## SiO(SO$_{4}$) (#15)
derived from a search for surface states (r²SCAN) results
bulk bandgap retention at the surface with a semilocal functional: 92 %

## W$_{2}$Mn$_{4}$Fe$_{8}$Si$_{4}$Bi$_{5}$ (#65)
DFT-r2SCAN results
E$_{form}$: 0.12 eV atom⁻¹

## KInS$_{2}$ (#19)
r²SCAN+rVV10 results
crystallographic density D$_{x}$: 3.27 g/cm³
decomposition energy ΔE$_{d}$ (compound minus competing phases): 21 meV atom⁻¹
atomisation energy per atom: 3.57 eV atom⁻¹

## Hg$_{5}$Cd$_{5}$Te$_{2}$S$_{8}$ (#82)
DFT-HSE06 results
calculated direct gap E$_{g}$^dir: 0.97 eV
calculated fundamental gap including spin–orbit effects: 0.85 eV

## Sr$_{3}$PdO$_{4}$ (#10)
DFT-r2SCAN results
bulk modulus B: 102 GPa

## YBiFeCrO$_{6}$ (#7)
DFT-HSE06 results
V/N: 11.4 A^3/atom

## ZrGe (#63)
r²SCAN+rVV10 results
total magnetic moment per atom: 0.00 μB per atom

## Rb$_{2}$ScAl$_{9}$C$_{2}$Se$_{12}$ (#115)
DFT-r2SCAN results
modulus of rigidity: 39 GPa
modulus of elasticity: 98 GPa

## V$_{4}$S$_{5}$ (#12)
DFT-r2SCAN results
crystallographic density D$_{x}$: 3.83 g/cm³
decomposition energy ΔE$_{d}$ (compound minus competing phases): 74 meV atom⁻¹
atomisation energy per atom: 4.95 eV atom⁻¹

## TiBe$_{3}$ (#166), (01$\bar{1}$8)-oriented surface
r²SCAN+rVV10 results
γ$_{surf}$: 2.86 J/m^2

## Mg$_{12}$Be$_{12}$Al$_{3}$Si$_{22}$P$_{47}$ (#1), no spin
LAK results
crystallographic density D$_{x}$: 2.31 g/cm³

## InCrTeO6 (P-31c)
r²SCAN+U results
E$_{form}$: -1.78 eV atom⁻¹

## K$_{3}$SbO (#8)
r²SCAN+rVV10 results
total magnetic moment per atom: 0.00 μB per atom

## Gd2Hf2O7 (Fd-3m)
DFT-r2SCAN results
modulus of rigidity: 101 GPa
modulus of elasticity: 257 GPa

## TlZr4Te5 (P-6m2)
r²SCAN+rVV10, for its lowest face results
surface formation energy per unit area: 0.36 J/m^2
WF: 3.32 eV

## La$_{2}$ZrS$_{5}$ (#62)
r²SCAN+rVV10 results
E$_{form}$: -2.33 eV atom⁻¹

## fcc Ca (#225)
DFT-r2SCAN results
calculated energy band gap: 0.00 eV
experiment: band gap 0 eV (a metal, no gap)

## Pb3TiO6 (Cmc21)
r²SCAN+rVV10 results
crystallographic density D$_{x}$: 8.36 g/cm³
decomposition energy ΔE$_{d}$ (compound minus competing phases): 113 meV atom⁻¹
atomisation energy per atom: 4.90 eV atom⁻¹

## Cs3Sc7Zr3S15 (Cm)
DFT-r2SCAN results
calculated energy band gap: 0.00 eV

## CaPb$_{2}$O$_{2}$Br$_{2}$ (#12)
DFT-r2SCAN results
modulus of rigidity: 12 GPa
modulus of elasticity: 31 GPa

## Li$_{4}$CaGd$_{2}$Al$_{2}$N$_{6}$ (#12)
DFT-r2SCAN results
modulus of rigidity: 91 GPa
modulus of elasticity: 215 GPa

## MgAl$_{2}$GeSb$_{4}$ (#121)
r²SCAN+rVV10 results
shallow-donor binding energy in the hydrogenic effective-mass approximation: 28.4 meV
hydrogenic donor radius: 19.7 Å
static dielectric constant for point-charge screening: 12.9

## RbFeAs2O7 (P21/c)
r²SCAN+U results
highest magnetic moment on any atom: 4.04 μB
net magnetization: 0.00 T
energy advantage of parallel spin alignment over the best alternative arrangement: -13.2 meV per magnetic atom

## Tl$_{2}$Ga$_{4}$O$_{9}$ (#158)
DFT-HSE06 results
calculated direct gap E$_{g}$^dir: 2.38 eV
calculated fundamental gap including spin–orbit effects: 2.36 eV

## NaZn$_{2}$Ta$_{2}$F$_{15}$ (#167)
DFT-HSE06 results
calculated energy band gap: 6.34 eV

## Cs$_{4}$TaV$_{2}$PN$_{8}$ (#122)
the study of doping limits (r²SCAN+rVV10, against HSE06's band edges) results
n-type pinning energy below the CBM: -0.53 eV

## NaCo₃O₆ (C2/m)
DFT-PBEsol results
remark: the magnetic order is undecided
highest magnetic moment on any atom: 0.51 μB
net magnetization: 0.00 T
magnitude of the spin polarization at the Fermi level: 0.00 %
energy advantage of parallel spin alignment over the best alternative arrangement: 0.0 meV per magnetic atom

## GeTe$_{3}$ (#25), Va$_{Ge}^{0}$
r²SCAN+rVV10 results
change in net magnetic moment per vacancy: 0.00 μB

## Mo6PtZn3N2 (R32), neutral N vacancy, N-rich
DFT-r2SCAN results
ΔE$_{f}$: 1.93 eV

## Pt4Al3Ge4 (R-3m)
DFT-r2SCAN results
total magnetic moment per atom: 0.00 μB per atom

## Pt$_{7}$Zn (#225)
DFT-r2SCAN results
total magnetic moment per atom: 0.00 μB per atom

## Sc$_{2}$Mg$_{2}$Pt$_{3}$ (#139)
DFT-r2SCAN results
crystallographic density D$_{x}$: 9.91 g/cm³
decomposition energy ΔE$_{d}$ (compound minus competing phases): 17 meV atom⁻¹
atomisation energy per atom: 5.13 eV atom⁻¹
DOS at the Fermi level: 0.35 per eV per atom